Compound	Theory	Volume [Å^3/atom]	experiment
3C-carborundum	HSEsol	10.2	volume 10.35 Å³/atom (diffraction)